Computed values

Q: What does PBEsol give for Ce1 Cl1 Te1 [P4/nmm, No. 129]?
A: The atomic volume is 26.3 Å³ per atom.

Task: estimate the PBEsol result for Ti5 Zn1 [P4/mmm, No. 123].
Answer: atomic volume 16.1 Å³ per atom

Q: What does PBEsol give for Cu5 In1 Sb1 [P4/mmm, No. 123]?
A: The softest optical mode frequency at q = 0 (negative if unstable) is 79.32 cm^-1.

Q: What does PBEsol give for Ag3 S3 Ta1 Te1 [R3m, No. 160]?
A: The C13 is 20.39 GPa, the C33 is 32.94 GPa, the C44 is 18.00 GPa, the Hill-averaged Poisson ratio is 0.286, the polycrystalline longitudinal sound velocity is 2.868 km/s and the polycrystalline shear wave velocity is 1.569 km/s.

Task: estimate the MACE-MPA-0 (machine-learned potential) result for Ag1 As1 O4 Sr1 [Cmcm, No. 63].
Answer: atomic volume 15.9 Å³ per atom

Q: What does PBEsol give for K1 Li1 Se1 [P4/nmm, No. 129] (pressurized to 3 GPa) (remark: without LO-TO splitting)?
A: The highest-frequency Γ mode without LO–TO splitting is 405 cm^-1.

Q: What does r²SCAN give for BeTe [F-43m] (+2.25% shear strain between [110] and [001])?
A: The strain energy Es is 1.869 meV/atom and the shear stress is 1.175 GPa.

Task: estimate the PBEsol result for Rh1 Ru1 Zn1 Zr1 [F-43m, No. 216] (remark: without LO-TO splitting).
Answer: highest-frequency Γ mode without LO–TO splitting 194 cm^-1

Q: What does PBEsol give for Ca2 Cd1 Te3 [P-3m1, No. 164] (lattice fixed to that of Ca2MgTe3)?
A: The static k value is 17.9.

Q: What does r²SCAN give for O4 Sn1 Zr1 [I-4m2, No. 119]?
A: The calculated minimum direct band gap is 4.186 eV.

Q: What does r2SCAN+rVV10 give for S4 Se2 Sn3 [C2/m, No. 12] (remark: doubtful)?
A: The orientationally averaged effective hole mass (harmonic average) is 0.500 m₀.

Q: What does r2SCAN+rVV10 give for Cr1 Ni4 Pd1 [F-43m, No. 216] (lattice fixed to that of WPdNi4)?
A: The net magnetization is 1.02 μB/atom.

Task: estimate the r2SCAN+D3(BJ)-ATM result for Cd3 Mg1 S2 Se2 [Cmm2, No. 35].
Answer: conduction-band effective mass 0.17 m₀

Q: What does optB86b-vdW give for Lu2Sc2S4BrCl3 [Fmm2] (remark: doubtful: it includes the strain energy of another functional's geometry)?
A: The heat of formation is -2.23 eV/atom.

Task: estimate the PBEsol result for ScSbSe3 [P21/m] (remark: without LO-TO splitting).
Answer: highest-frequency Γ mode without LO–TO splitting 273 cm^-1

Task: estimate the MACE-MPA-0 (machine-learned potential) result for Cu1 Sn2 Ti6 [P-62m, No. 189].
Answer: heat of formation -0.20 eV/atom

Task: estimate the PET-OMAD-S (machine-learned potential) result for K4 Li4 S1 Se3 [I4mm, No. 107].
Answer: heat of formation -1.23 eV/atom

Q: What does PBEsol give for Al4 Ru2 Sc1 Ti5 [I4mm, No. 107]?
A: The atomic volume is 15.5 Å³ per atom.

Task: estimate the PBEsol result for scheelite-type PbWO4 [I41/a] (started as C2/c).
Answer: atomic volume 14.8 Å³ per atom
In experiments on it, the volume is 14.91 Å³/atom (diffraction).

Q: What does PBEsol give for Al1 Ga3 P1 Sb3 [Pmm2, No. 25] (remark: without LO-TO splitting)?
A: The highest-frequency Γ mode without LO–TO splitting is 369 cm^-1.

Task: estimate the MS1 result for AcHgO6I [P312].
Answer: heat of formation -1.33 eV/atom

Task: estimate the PET-MAD-S 1.6 (machine-learned potential) result for Mg1 Pt2 Y1 [P4/mmm, No. 123].
Answer: softest optical mode frequency at q = 0 (negative if unstable) 77.30 cm^-1

Q: What does LDA give for lanthanum niobate [C2/m, No. 12] (remark: doubtful: it includes the strain energy of another functional's geometry)?
A: The heat of formation is -3.39 eV/atom.

Task: estimate the PET-OMAD-S (machine-learned potential) result for Cu2 S2 Se1 Si1 [Imm2, No. 44].
Answer: softest optical mode frequency at q = 0 (negative if unstable) 69.53 cm^-1

Q: What does HSE06 give for SrMgAl4 [P6/mmm] (-2% uniaxial strain along [11-20])?
A: The calculated energy band gap is 0.00 eV.

Task: estimate the PBEsol result for As2 Bi1 Gd3 [P-3m1, No. 164].
Answer: heat of formation -1.35 eV/atom

Task: estimate the SCAN result for chalcopyrite zinc silicon nitride.
Answer: orientationally averaged effective hole mass (harmonic average) 1.178 m₀

Q: What does r²SCAN give for Au2 Ca1 Mg1 [P4/mmm, No. 123]?
A: The softest optical mode frequency at q = 0 (negative if unstable) is 59.21 cm^-1.

Q: What does PBEsol give for Al2 Sr1 Te4 [P4/nbm, No. 125] (-1% (110) biaxial strain)?
A: The calculated minimum direct band gap is 1.222 eV.

Q: What does HSE06 give for Au1 Br2 Cl2 K2 [Cmmm, No. 65] (under biaxial strain of -1.5% in the (001) plane, other dimensions fixed)?
A: The softest optical mode frequency at q = 0 (negative if unstable) is 45.52 cm^-1.

Task: estimate the PBEsol+DMFT result for C1 In1 V2 [P63/mmc, No. 194].
Answer: largest screened d-shell local moment in the paramagnetic phase 0.173 μB, maximum short-time (τ = 0) d-shell moment 1.822 μB and ratio of the quasiparticle effective mass to the band mass 1.233

Q: What does vdW-DF-C09 give for Au3 Ta1 Zn2 [P4/mmm, No. 123]?
A: The electronic density of states near the Fermi level (within about 0.2 eV) is 0.350 states/eV per atom.